An Ac vacancy (V_{Ac}) in Ac3Si2S8I (C2/c, monoclinic) (site 8f at 0.2 0.38 0.68) was studied in r2SCAN+rVV10 with HSE06 band edges (remark: further charges may be stable), where its (+/−) level relative to the valence band maximum equals 0.99 eV, its (+/−) level's depth below the conduction band minimum equals 3.02 eV, its (2−/3−) level relative to the valence band maximum equals 1.67 eV and its (2−/3−) level's depth below the conduction band minimum equals 2.34 eV. The N-Fe pair (N_{i}–Fe_{Ga}) in wurtzite gallium mononitride (P63mc, hexagonal) was studied in HSE06, where its Eb (> 0 is attractive) for Fe_{Ga}^0 + N_{i}^2+ ⇌ (Fe_{Ga}–N_{i})^2+ equals 0.58 eV, its Eb (> 0 is attractive) for Fe_{Ga}^0 + N_{i}^+ ⇌ (Fe_{Ga}–N_{i})^+ equals 0.64 eV, its Eb (> 0 is attractive) for Fe_{Ga}^0 + N_{i}^0 ⇌ (Fe_{Ga}–N_{i})^0 equals 1.05 eV and its Eb (> 0 is attractive) for Fe_{Ga}^0 + N_{i}^- ⇌ (Fe_{Ga}–N_{i})^- equals 1.05 eV. Within HSE06, Al substituting for Ge (Al_{Ge}) in strontium metagermanate (SrGeO3) (P-1, triclinic) (site 2i at 0.24 0.2 0.86) is found to have a (+/0) level relative to the valence band maximum of 0.96 eV, a (+/0) level's depth below the conduction band minimum of 4.29 eV, a (0/−) level relative to the valence band maximum of 1.44 eV and a (0/−) level's depth below the conduction band minimum of 3.81 eV. Ce2NiSiI2 (P3m1, trigonal) was studied in r2SCAN+rVV10, where its on-site magnetic moment m_Ni equals -0.17 μ_B. Within HSE06, a (001)-oriented surface of As2Se2S (C2/m, monoclinic) (As-terminated, with Se beneath, from the bulk band edges) is found to have an electron affinity (EA) of 3.89 eV. Within r2SCAN+U, a random alloy of Gd0.25Ca0.75TiO3 (Pnma) is found to have an average nearest-neighbor distance d(Gd–O) of 2.46 angstrom and an average nearest-neighbor distance d(Ca–O) of 2.51 angstrom. A (110)-oriented surface of La3Ni2B2N3 (I4/mmm, tetragonal) (terminated by half a plane of Ni, with La3B2N3 beneath) was studied in r2SCAN, where its direction-averaged surface stress (tensile positive) equals 1.2 N/m. Within r2SCAN on a learned potential's paths, Gd migration by the vacancy mechanism in GdAlO3 perovskite (Pnma) (charge: 3, path: the easiest that leads in all three directions) is found to have a 3D migration barrier of 4.53 eV. Within r2SCAN, a dilute Sb solute in Ta2Si (I4/mcm) (remark: it replaces Si) is found to have a dissolution energy at saturation of 1.89 eV and a volume change of 9.8 Å³ per solute atom. Within r2SCAN, the Y-Sc pair (Y_{Hf}–Sc_{Hf}) in monoclinic hafnium(IV) oxide (remark: the host may rearrange around Sc_Hf–Y_Hf(+1)) is found to have a (+/0) level relative to the valence band maximum of -0.02 eV. A Zn vacancy (V_{Zn}) in trizinc diarsenate (Zn3(AsO4)2) (P21/c, monoclinic) (site 4e at 0.02 0.14 0.61) was studied in HSE06, where its (2+/0) level relative to the valence band maximum equals 1.20 eV, its (2+/0) level's depth below the conduction band minimum equals 3.18 eV, its (0/2−) level relative to the valence band maximum equals 1.66 eV and its (0/2−) level's depth below the conduction band minimum equals 2.72 eV. A (010)-oriented surface of strontium metasilicate (SrSiO3) (P212121, orthorhombic) (O-terminated, with O beneath, from the bulk band edges) was studied in HSE06, where its valence band maximum below the vacuum level equals 8.86 eV. A (311)-oriented surface of rock salt argentous fluoride (terminated by half a plane of F, with Ag beneath) was studied in r2SCAN, where its outward displacement of the outermost F atoms relative to the slab centre equals -0.41 angstrom. Within r2SCAN+rVV10, a (011)-oriented surface of potassium monophosphide (KP) (P212121, orthorhombic) (K-terminated, with K and K beneath, from the bulk band edges) is found to have a valence band maximum below the vacuum level of 1.85 eV. A (110)-oriented surface of Ba3Ti2S7 (I4/mmm, tetragonal) (terminated by half a plane of S, with Ba3Ti2S3 beneath, from the bulk band edges) was studied in HSE06, where its electron affinity (EA) equals 5.28 eV. Within r2SCAN, the (111) surface of Ba2LuSbO6 (Fm-3m) (ending in half a plane of Lu over BaO3, from the bulk band edges) is found to have a valence band maximum below the vacuum level of 3.39 eV. Within HSE06, the Si-Sc pair (Si_{Zr}–Sc_{Zr}) in baddeleyite (zirconium(IV) oxide) is found to have an Eb (> 0 is attractive) for Fermi energy at mid-gap of 0.26 eV and an Eb (> 0 is attractive) for neutral defects of 0.55 eV. A (100)-oriented surface of CaPdF4 (I4/mcm, tetragonal) (terminated by 2 F, with CaPd beneath, from the bulk band edges) was studied in HSE06, where its electron affinity (EA) equals 4.68 eV. A neutral Sc vacancy (V_{Sc}) in Sc6WO12 (R-3, rhombohedral) (Sc-rich) was studied in r2SCAN, where its E_f equals 13.12 eV. Within r2SCAN+rVV10, a (11-20)-oriented surface of ordered ZnTe0.8Se0.2 (P3m1, trigonal) (Zn5Te4Se-terminated, with Zn5Te4Se beneath) is found to have a calculated electronic band gap of the surface of 1.03 eV. Within r2SCAN+rVV10, a (01-2)-oriented surface of C18H20Cu2I2N2O4S2 (P-1, triclinic) (H-terminated, with H, O, C, H, H, HI, CH, H, C2OH and CNS beneath) is found to have an outward displacement of the outermost H atoms relative to the slab centre of 0.02 angstrom. The O-C pair (O_{i}–C_{Si}) in beta-trisilicon tetranitride was studied in HSE06 (remark: C_Si–O_i(+2) can rearrange into a lower defect; C_Si–O_i can rearrange into a lower defect; the host may rearrange around C_Si–O_i(+2)), where its Eb (> 0 is attractive) for Fermi energy at the valence band edge equals 1.19 eV. Within r2SCAN, a (001)-oriented surface of CeMg (P4/mmm, tetragonal) (terminated by half a plane of Mg, with Ce beneath) is found to have a μ_loc (topmost Ce atoms) of 1.34 μ_B. Within CCSD(T) embedded in RPA+, Cl_{i} diffusion in zircon-type ZrSiO4 (1+ charge state) (remark: this method missed its lab check) is found to have a migration energy along the [0 0 1] direction of 0.27 eV. Within HSE06, the (01-1) surface of Na2Cu2Si4O11 (P-1) (ending in Cu over NaO, from the bulk band edges) is found to have a valence band maximum below the vacuum level of 7.09 eV. Li substituting for Hg (Li_{Hg}) in HgBeS2 (Pna21, orthorhombic) was studied in HSE06, where its (+/−) level relative to the valence band maximum equals 0.53 eV and its (+/−) level's depth below the conduction band minimum equals 2.04 eV. Within r2SCAN with HSE06 band edges, Sr vacancy in Ba3SrSb2O9 (P-1) (site 1b at 0 0 0.5) is found to have a no. of unpaired e⁻ (charge -2) of 0.00. Within CCSD(T) embedded in RPA+, O_{i} diffusion in bulk 2H-moly disulfide (neutral charge state) (remark: The program warned of gap_may_close; this method missed its lab check) is found to have an Em in the (0 0 1) plane of 1.72 eV. A (100)-oriented surface of Zn2Sn2Sb3As (C2, monoclinic) (terminated by half a plane of Sb, with ZnSn beneath) was studied in r2SCAN+rVV10, where its direction-averaged surface stress (tensile positive) equals 0.9 N/m. GeF4 (I4/mmm) was studied in r2SCAN+rVV10, where its layer thickness z_max − z_min from atomic coordinates equals 3.38 angstrom, its lattice strain on going from bulk to free-standing monolayer equals 0.0 %, its stacking period per layer in the parent crystal equals 3.93 angstrom and its shortest interlayer contact distance d_min equals 2.71 angstrom. Within r2SCAN+rVV10, zinc tungsten oxide (ZnWO4) (C2/c, monoclinic) is found to have an energy above hull (E_hull) of 67 meV/atom, a cohesive energy of 5.70 eV atom⁻¹, a density ρ of 7.36 g/cm³ and a spin-orbit-corrected formation energy per atom of -2.108 eV atom⁻¹. As measured, ZnWO4 (P2/c) has a density of 7.87 g/cm³ and a formation enthalpy of -1231 kJ/mol (298 K, Kubaschewski's thermochemical tables). Within r2SCAN+U, the (100) surface of AgVP2O7 (P21/c) (ending in O over O and P) is found to have a surface formation energy of 0.62 J/m².